Simulation summary

Compound, Symmetry, System, measured, Functional, "Calculated direct gap Eg,dir [eV]"
BIn4P5, "Cm, monoclinic", -2% isotropic strain within the (001) plane, -, PBE+D3(BJ), 0.655
cristobalite-type boron phosphate, "I-4, tetragonal", -, -, GW (G0W0 from PBE), 10.47
alpha-germanium monotelluride, -, -, -, GW (G0W0 from PBEsol), 0.554
Bi2Sb2Se3Te3, -, atomically thin sheet, -, HSE06@PBE, 1.123
CsCl-type cesium iodide, "Pm-3m, cubic", external pressure of 4.5 GPa, "CsI (Pm-3m) at ambient pressure: optical gap = 5.88 eV (9 K, three-photon spectroscopy)", GW (G0W0 from LDA), 5.625
fluorite TiO2, Fm-3m, -, "TiO2 (anatase, I41/amd): smallest direct gap = 3.5 eV", AM05, 1.743
InBP2, P-4m2, +3% biaxial strain in the (001) plane, -, HSE, 1.154
BrClLiNa, "R3m, rhombohedral", -, -, GW (G0W0 from PBE), 6.998
Ge3PbSe4, "Cm, monoclinic", "under biaxial strain of +2% in the (010) plane, other dimensions fixed", -, HSE, 0.660
cubic ClCsO4, -, +2.4% isotropic strain within the (111) plane, -, revPBE, 5.205
KLiAu2S2, Amm2, "+1.6% biaxial strain in the (001) plane, other dimensions held", -, GW (G0W0 from PBE), 3.147
Ba2O6PbZr, "Fm-3m, cubic", -2% isotropic strain within the (001) plane, -, HSE06@PBE, 4.002
ordered GeSe0.5Te0.5, -, atomically thin sheet, -, LDA (VWN), 0.703
AlCu2InO4, "P-3m1, trigonal", -0.8% isotropic strain within the (0001) plane, -, PBE+D3(BJ), 1.181
Hf2KLaO6, "Amm2, orthorhombic", -, -, HSE, 5.383
BrCs2F, "P4/mbm, tetragonal", -, -, HSE06@PBE, 5.257
Li2NbO6Ta, "C2, monoclinic", +1% uniaxial strain parallel to [010], -, GGA-PBE, 3.889
AlTaO4 (aluminium tantalate), "P-4m2, tetragonal", in the ScTaO4 lattice, -, r²SCAN, 3.014
CGe2O2, "I-4m2, tetragonal", -, -, r²SCAN+D3(BJ), 1.985
LaNaO6Sn2, "Fm-3m, cubic", external pressure of 10 GPa, -, GGA-PBEsol, 2.291
CaCo2HfO6, "R32, rhombohedral", -, -, BLYP, 0.404
Ba2O6ScTa, "P4/mmm, tetragonal", -, "Ba2O6ScTa (Fm-3m): band gap = 4.66 eV (powder, diffuse reflectance)", HSE, 2.616
ordered Mg0.5Zn0.5O, "P3m1, trigonal", -, "Mg0.5Zn0.5O (alloy, P63mc): band gap = 4.5 eV (film)", HSE06@PBE, 3.302
BiSbTe3, -, sheet, -, HSE, 1.334
HfO6Sr2Zr, "I4/m, tetragonal", -, -, HSE06@PBE, 5.850
ordered WSe1.75Te0.25, "P3m1, trigonal", -4.5% isotropic strain within the (0001) plane, -, PBE+D3(BJ), 0.930
α-NaVO3, C2/c, -, "band gap = 3.1 eV (powder, 295 K, diffuse reflectance)", r²SCANh, 4.413
Pb2ZrTiO6 (PZT 50/50), "P4/mmm, tetragonal", -, -, HSE, 2.866
PtSe4Ti, -, "atomically thin sheet, in the SnPtSe4 lattice", -, HSE03, 1.146
ordered Zr0.5Ti0.5O2, "I-4m2, tetragonal", "uniaxial [110] strain of +2.4%, laterally clamped", "unstrained Zr0.5Ti0.5O2 (alloy, Pbcn): band gap = 3.65 eV (diffuse reflectance at room temperature)", DFT-LDA, 2.352
MoTe2 (molybdenum ditelluride), -, atomically thin sheet, -, HSE06@PBE, 1.717
Br6TiZn, "R-3, rhombohedral", -, -, HSE, 2.207